Calculated properties

With r2SCAN+D4, we obtain for monoclinic niobium oxydibromide (NbOBr₂) (C2) a net moment of 0.00 μB/atom.

With the study of doping limits (r2SCAN, against HSE06's band edges), we obtain for trigonal barium zinc oxide (BaZnO₂) (P3₁21) a p-type doping limit above the valence-band top of 0.41 eV and a n-type doping limit below the conduction-band bottom of 0.37 eV.

Calculations on the (110) surface of NaHf4IrBi2 (I4/mcm) (another cut) with DFT (r2SCAN) yield a surface energy of 0.63 J/m2.

Calculations on tetragonal BaP₂Rh₂ (I4/mmm) with DFT (r2SCAN) yield an energy of formation of -1.10 eV/atom.

With DFT (r2SCAN), we obtain for trigonal CuF₆Ta (P312) an energy of formation of -2.90 eV/atom.

With VASP (PBE, initial state), we obtain for H3C–Si–O–Si(NH)–SH dimers at +1% strain a N 1s shift of -0.25 eV and a Si 2p shift of the right atom of 0.76 eV.

With DFT (r2SCAN), we obtain for Gd3Ni2 (R-3) a volume of 22.9 Å³/atom. Experiment gives Gd3Ni2 (C2/m) a volume of 23.18 Å³/atom (293 K, diffraction).

Calculations on the system (HF)(H₂S)(HOCl) with counterpoise-corrected MP2/CBS with CCSD(T) correction for pairs yield a share of the interaction beyond pairs of 17.0 %.

With DFT-PBE, we obtain for cubic CeZr₃ (Pm-3m) a volume of 24.4 Å³/atom.

Calculations on aluminum-doped 4H-SiC with a doping concentration of 10^20.5 cm⁻³, grown at 2200 °C, an anion share of 0.9 and a hydrogen pressure of 10^−1 bar with VASP (PBEsol with hybrid band edges) (remark: hydrogen from H2 or its compound with the anion, whichever gives it the lower chemical potential) yield a log10 of the holes per cm³ of 18.14, an acceptor level of 0.354 eV and a supersaturation of 0.127 eV.

With r2SCAN+U, we obtain for cubic zinc cobaltite (ZnCo₂O₄) (Fd-3m) a net moment of 0.00 μB/atom.

With DFT (r2SCAN), we obtain for tetragonal Al₂BaIr₂ (P4/nmm) a volume of 20.6 Å³/atom.

Calculations on tetragonal Co₂GeSiU (I4mm) with DFT (r2SCAN) yield a largest atomic moment of 2.16 μB, a magnetisation of 0.05 T, a size of the spin polarisation at Fermi level of 13 % and a lead of parallel spins over the best other order of -55 meV per magnetic atom.

With hybrid DFT (HSE06), we obtain for orthorhombic K₃NbS₄ (Pnma) a calculated least direct gap of 3.31 eV.

With DFT (r2SCAN), we obtain for the tetragonal AsBaRu₂Si (001) surface (I4mm) (alternative termination) a surface energy of 0.91 J/m2.

Calculations on the trigonal Cl₆SnZn (11-22) surface (P312) with r2SCAN+rVV10 yield a surface energy of 0.30 J/m2.

With DFT (r2SCAN), we obtain for the orthorhombic HNiZr (150) surface (Cmcm) (spin-paired calculation) a surface energy of 1.63 J/m2.

With r2SCAN+D4, we obtain for Hf2N2ICl (P-3m1) a net moment of 0.00 μB/atom.

Calculations on Os(0001) (ε = +1.5%, T = 75 °C, p = 100 Pa) with VASP (RPBE) yield a lowest exchange energy with the second layer of 0.00 eV, a barrier of O + H of 1.52 eV, a barrier of OH + H of 1.00 eV and a log10 of the cleaning time in seconds of 8.31.

With DFT (r2SCAN), we obtain for tetragonal BC₂Sc₂ (I4/mmm) a density of 3.50 g/cm³, an energy above competing phases of -25 meV/atom, a cohesive energy of 6.60 eV/atom and a states at Fermi level of 0.35 per eV per atom.

With PBEsol interface line-up with HSE06 oxide band edges, we obtain for the TiC-gated stack (high-k: 2.5 nm HfO₂, IL: 0.7 nm SiO₂) incorporating 3 N (O plane) and 4 Al (contact plane) an effective work function of 4.23 eV.

With DFT (r2SCAN), we obtain for Li2ZnCl4 (Fd-3m) a volume of 19.6 Å³/atom. Measurements on it find a volume of 19.77 Å³/atom (diffraction).

Calculations on defect chalcopyrite zinc indium telluride with HSE06+D3 yield a calculated band gap of 1.83 eV. Measurements on it find a band gap of 1.4 eV (roughly, a direct gap, at an unstated temperature, by optical absorption).

With DFT (r2SCAN), we obtain for monoclinic Hf₂S₆TlZr (Cm) a net moment of 0.00 μB/atom.